Calculations on Lu2ZnIn (P4/mmm) with r2SCAN meta-GGA yield a lattice parameter a of 3.532 Å, a lattice parameter c of 7.239 Å, a calculated density of 9.746 g/cm^3, a mean NN distance of 3.045 Å and a mean interatomic distance between lutetium and its 13 nearest neighbouring atoms of 3.243 Å.

Calculations on Li2PbGeSe2S2 (Fmm2) with r2SCAN+SOC yield a V/N of 22.4 Å³ per atom.

Calculations on ordered Zn0.5Cd0.5Se0.25S0.5Te0.25 (Cm) with DFT-LDA yield a computed E_gap of 0.46 eV.

With PET-MAD-S 1.6 (machine-learned potential), we obtain for ordered InAs0.5Sb0.5 (C2/m) a V/N of 25.5 Å³ per atom.

With HSE06 hybrid DFT, we obtain for ordered Ta1.5Nb0.5Re (P4/mmm) an E_f of -0.44 eV per atom.

With GGA-PBEsol, we obtain for CoPd3 (P4/mmm) (+2% equibiaxial strain in (001)) (remark: doubtful) a strain energy of 6.327 meV/atom.

Calculations on Ca2NiAuIn4 (Amm2) with HSE03 yield a K_0 of 60 GPa.

With GGA-PBEsol, we obtain for Ga3Al2N4As (R3m) (remark: doubtful) an average DOS within approximately ±0.2 eV of the Fermi level of 0.138 states/eV per atom.

Calculations on AlB2N3 (P63mc) (-0.5% equibiaxial strain in (0001)) with DD-RSH-CAM yield a computed E_gap of 5.99 eV.

Calculations on Ag2ZnSnS3Se (Cm) with PET-OMAD-S+D3(BJ) (machine-learned potential) (remark: without LO-TO splitting) yield a maximum zone-center phonon frequency (no LO-TO splitting) of 337 cm^-1.

With r2SCAN meta-GGA, we obtain for MgZnTe2 (Pmn21) a calculated density of 4.597 g/cm^3, a mean NN distance of 2.688 Å, a lattice parameter a of 4.426 Å, a b lattice parameter of 7.755 Å, a lattice parameter c of 7.258 Å and a mean Zn-site bond distance (CN = 4) of 2.672 Å.

With HSE06+D3(BJ), we obtain for β-vanadium pentoxide (+2.4% equibiaxial strain in (001)) (remark: without LO-TO splitting) a maximum zone-center phonon frequency (no LO-TO splitting) of 1152 cm^-1. In experiments on unstrained V2O5 (P21/m), the highest zone-centre phonon is 1017 cm⁻¹ (powder, Raman spectroscopy).

Calculations on Mn2NiAl3 (P4/mmm) with HSE06 hybrid DFT (remark: doubtful) yield a K_0 of 94 GPa.

Calculations on Al3AsSb2 (I-4m2) (-3.6% equibiaxial strain in (001)) with DD-RSH-CAM yield a computed E_gap of 1.39 eV.

Calculations on Ca3Li2Al (P4/mmm) with r2SCAN meta-GGA yield a ρ_0λ along c of 20.62 10⁻¹⁶ Ω m².

Calculations on ordered NbAs0.5P0.5 (Imm2) with HSE06 hybrid DFT yield an average DOS within approximately ±0.2 eV of the Fermi level of 0.122 states/eV per atom.